Simulation summary

[DFT-HSE06] niobium sulfide Nb₅S₄ [I4/m], (101) surface, slab thickness = 9.3 Å: calculated band gap = 0.0 eV
[HISS] hafnium tantalum silicide HfTa₄Si₃ [I4/mcm], (101) surface, slab thickness = 6.8 Å: calculated band gap = 0.0 eV
[vdW-DF3-opt2] titanium gallium phosphide Ti₆Ga₂P [P6̄2m], point defect Al(Ga), 1/6 substitution: density of states within about 0.4 eV of the Fermi level = 0.988 states/eV per atom
[DFT-HSE06] calcium zinc oxide CaZnO₂ [P3₁21], (101̄0) surface, slab thickness = 11.0 Å: electron affinity = 2.0 eV
[DFT-PBEsol] barium niobium molybdenum oxide Ba₂NbMoO₆ [Fm3̄m], point defect Cr(Mo), 1/4 substitution: density of states within about 0.4 eV of the Fermi level = 0.321 states/eV per atom, spin polarisation near the Fermi level = 23.88 %, net spin moment of the cell = 6.375 μB, largest spin moment on one atom = 2.281 μB
[DFT-PBEsol] La₄BiAsSe₂ [P2/m]: energy of formation = -1.7 eV/atom
[DFT-r2SCAN] ruthenium oxide RuO₂ [P4₂/mnm], (110) surface, slab thickness = 15.8 Å: work function = 5.5 eV; vs measured: RuO2 (tetragonal, P42/mnm): work function = 5.2 eV
[DFT-PBEsol] Au-Cu-In compound Au₃CuIn₂ [P4mm], point defect Al(In) (next to 6 Au and 4 Cu), 1/8 substitution: density of states within about 0.4 eV of the Fermi level = 0.328 states/eV per atom
[DFT-HSE06] CsMg2Cd2As3 [Pmmm], neutral Cd-on-As antisite (8-fold site), 32-atom cell (remark: doubtful): net spin moment of the cell = 0.000 μB, largest spin moment on one atom = 0.000 μB
[DFT-r2SCAN] Rh2Pt [I4/mmm], (110) surface, 9.5 Å film: work function = 5.3 eV
[TM] cesium tin selenide CsSnSe₃ [P1̄], (100) surface, slab thickness = 17.7 Å: calculated band gap = 1.4 eV
[r2SCAN+rVV10] M-YTaO₄, point defect Re(Ta), 1/4 substitution (remark: doubtful): calculated widest gap near the Fermi level = 1.954 eV; vs measured: undoped YTaO4 (C2/c): band gap = 5.0 eV (transmittance)
[DFT-PBEsol] Co-Pd-Ni compound CoPdNi₂ [R3m]: net moment = 0.8 μB/atom
[r2SCAN+SOC] tantalum titanium nitride TaTi₇N₄ [Imma], middle impurity pair: density of states within about 0.4 eV of the Fermi level = 0.453 states/eV per atom
[DFT-HSE06] Pt6Cu5Sb, (001) film, about 12 Å thick (on the ordered crystal's own axes), with Au for the outermost Cu: density of states within about 0.2 eV of the Fermi level = 0.308 states/eV per atom
[DFT-r2SCAN] HfH₂Se₂ [P1̄], point defect V(H) (q = 0), 35-atom simulation cell: mean outward shift of the defect site's first shell of neighbours = 2.235 Å, largest shift of a host atom = 2.601 Å
[DFT-PBEsol] tantalum cobalt silicide Ta₄CoSi [I422] (remark: without LO-TO splitting): top optical phonon = 429 cm-1
[DFT-r2SCAN] arsenopyrite-type RhSb₂ (remark: doubtful: the gap is so narrow that the bands may be crossed or inverted): calculated band gap = 0.1 eV
[MEAM (force field)] Pt-Cu compound PtCu₃ [Pm3̄m], (111) surface, slab thickness = 10.6 Å: surface energy = 1.4 J/m2
[DFT-r2SCAN] Mg3HgZn2S6 [Cm], In substituting for Mg (site 2 of 3), 1 in 9: lattice constant a = 14.86 Å, lattice constant b = 3.980 Å, lattice constant c = 9.458 Å, mean distance from the doped site to its 4 nearest neighbours = 2.604 Å, change in volume per atom = 1.695 %
[MACE-MPA-0 (machine-learned potential)] Ta-Ni compound Ta₃Ni₄ [I4/mmm], (100) surface, slab thickness = 6.3 Å: surface energy = 2.5 J/m2
[DFT-HSE06] scandium niobium iron germanide ScNbFeGe₂ [C2/m] (remark: doubtful: the average over energy may be far from the value at the Fermi level itself, and can even change the other way): density of states within about 0.4 eV of the Fermi level = 0.480 states/eV per atom
[MACE-MPA-0 (machine-learned potential)] Sr-Y-Pb compound SrYPb₆ [Fm3̄m], point defect Sr(Y) (q = 0), 32-atom simulation cell, with respect to the elemental phases: defect formation energy = -0.4 eV
[DSH] cesium rubidium iodide CsRb₄I₅ [Immm], point defect Se(I) (site 1 of 3), 1/15 substitution (remark: doubtful): calculated widest gap near the Fermi level = 3.823 eV